First-principles data

Q: What does r²SCAN+U+rVV10 give for CdCl2-type CoCl2 [R-3m] (remark: without LO-TO splitting)?
A: The highest zone-center phonon frequency is 256 cm⁻¹.

Q: What does r2SCAN give for Ga3Rb [I-4m2, no. 119] (remark: without LO-TO splitting)?
A: The highest zone-center phonon frequency is 269 cm⁻¹.

Task: estimate the r2SCAN result for B2 NiAl [Pm-3m] (remark: without LO-TO splitting).
Answer: highest zone-center phonon frequency 309 cm⁻¹

Q: What does r2SCAN give for CrNdOS2 [C2/m, no. 12] (remark: without LO-TO splitting)?
A: The highest zone-center phonon frequency is 561 cm⁻¹.

Task: estimate the r²SCAN+rVV10 result for BaMg2BiSb [P3m1] (remark: without LO-TO splitting).
Answer: highest zone-center phonon frequency 241 cm⁻¹

Q: What does r²SCAN+rVV10 give for AlBS3 [Cmc21] (remark: without LO-TO splitting)?
A: The highest zone-center phonon frequency is 775 cm⁻¹.

Task: estimate the r²SCAN+rVV10 result for BiAgBaTe3 [P2_1/m, no. 11] (remark: without LO-TO splitting).
Answer: highest zone-center phonon frequency 126 cm⁻¹

Q: What does r2SCAN give for rock-salt holmium nitride (remark: without LO-TO splitting)?
A: The highest zone-center phonon frequency is 172 cm⁻¹.

Task: estimate the r2SCAN result for ZrSr6O8 [Fm-3m, no. 225] (remark: without LO-TO splitting).
Answer: highest zone-center phonon frequency 571 cm⁻¹

Task: estimate the r2SCAN result for Ag2Sr2SeSF2 [P4mm, no. 99] (remark: without LO-TO splitting).
Answer: highest zone-center phonon frequency 306 cm⁻¹

Q: What does r²SCAN+rVV10 give for SrBaSiS4 [P2_1/m, no. 11] (remark: without LO-TO splitting)?
A: The highest zone-center phonon frequency is 546 cm⁻¹.

Q: What does r²SCAN+U give for Fe4OF6 [P42/nmc] (remark: without LO-TO splitting)?
A: The highest zone-center phonon frequency is 504 cm⁻¹.

Task: estimate the r²SCAN+U result for MoSrF6 [R-3, no. 148] (remark: without LO-TO splitting).
Answer: highest zone-center phonon frequency 614 cm⁻¹

Task: estimate the r2SCAN result for ordered PbZr0.4Ti0.6O3 [Pmm2, no. 25] (remark: without LO-TO splitting).
Answer: highest zone-center phonon frequency 736 cm⁻¹

Q: What does r2SCAN give for CrZnTeO6 [P-31c, no. 163] (remark: without LO-TO splitting)?
A: The highest zone-center phonon frequency is 730 cm⁻¹.

Q: What does r2SCAN give for SrGe2F11 [Ima2, no. 46] (remark: has imaginary modes; without LO-TO splitting)?
A: The highest zone-center phonon frequency is 714 cm⁻¹.

Task: estimate the r2SCAN result for ZnBa2Ge2OS6 [P-42_1m, no. 113] (remark: without LO-TO splitting).
Answer: highest zone-center phonon frequency 683 cm⁻¹

Task: estimate the r2SCAN result for barium titanate (BaTiO3) [P2_1/m, no. 11] (remark: without LO-TO splitting).
Answer: highest zone-center phonon frequency 812 cm⁻¹
As measured, BaTiO3 (P4mm) has a highest zone-centre phonon of 515 cm⁻¹ (single crystal, Raman).

Q: What does r2SCAN give for ZnAgF5 [P-1, no. 2] (remark: without LO-TO splitting)?
A: The highest zone-center phonon frequency is 607 cm⁻¹.

Task: estimate the r2SCAN result for ordered Ba1.5Sr0.5MgSi2O7 [Cm, no. 8] (remark: without LO-TO splitting).
Answer: highest zone-center phonon frequency 988 cm⁻¹

Q: What does r²SCAN+rVV10 give for Ba4OCl6 [P63mc] (remark: without LO-TO splitting)?
A: The highest zone-center phonon frequency is 341 cm⁻¹.

Q: What does r²SCAN+rVV10 give for In2AgPSe2 [I-4m2, no. 119] (remark: without LO-TO splitting)?
A: The highest zone-center phonon frequency is 317 cm⁻¹.

Q: What does r²SCAN+rVV10 give for sodium tetrachlorogallate (NaGaCl4) [P2_12_12_1, no. 19] (remark: without LO-TO splitting)?
A: The highest zone-center phonon frequency is 395 cm⁻¹.

Q: What does r2SCAN give for Zr3ON [R-3] (remark: without LO-TO splitting)?
A: The highest zone-center phonon frequency is 517 cm⁻¹.

Task: estimate the r2SCAN result for W7Ta [P4/mmm, no. 123] (remark: without LO-TO splitting).
Answer: highest zone-center phonon frequency 222 cm⁻¹

Task: estimate the r²SCAN+rVV10 result for Cu2Rb3Cl7 [Ccce, no. 68] (remark: without LO-TO splitting).
Answer: highest zone-center phonon frequency 316 cm⁻¹

Task: estimate the r²SCAN+U result for nickel selenite (NiSeO3) [Pnma, no. 62] (remark: without LO-TO splitting).
Answer: highest zone-center phonon frequency 780 cm⁻¹

Task: estimate the r2SCAN result for WZrMgO6 [P4_2nm, no. 102] (remark: without LO-TO splitting).
Answer: highest zone-center phonon frequency 877 cm⁻¹

Task: estimate the r2SCAN result for Ba4NaB3N6 [Im-3m, no. 229] (remark: without LO-TO splitting).
Answer: highest zone-center phonon frequency 1655 cm⁻¹

Q: What does r²SCAN+U give for FeVP4O14 [P1, no. 1] (remark: without LO-TO splitting)?
A: The highest zone-center phonon frequency is 1249 cm⁻¹.

Q: What does r2SCAN give for ScInP2O8 [I-4m2, no. 119] (remark: without LO-TO splitting)?
A: The highest zone-center phonon frequency is 1080 cm⁻¹.

Q: What does r²SCAN+rVV10 give for ScSe5 [Cmcm, no. 63] (remark: has imaginary modes; without LO-TO splitting)?
A: The highest zone-center phonon frequency is 324 cm⁻¹.